{"compound": "cobalt", "space_group": "Fm3̄m, cubic", "system": "(001) slab, 3.5 Å slab", "method": "PBEsol", "magnetic moment [μB/atom]": 1.79}
{"compound": "wurtzite CdTe", "space_group": "P63mc", "system": "(11-20) surface, 9.3 Å film", "method": "PBEsol+D3(BJ)", "electron affinity [eV]": 3.57, "lab value": "CdTe (F-43m): electron affinity 4.28 eV"}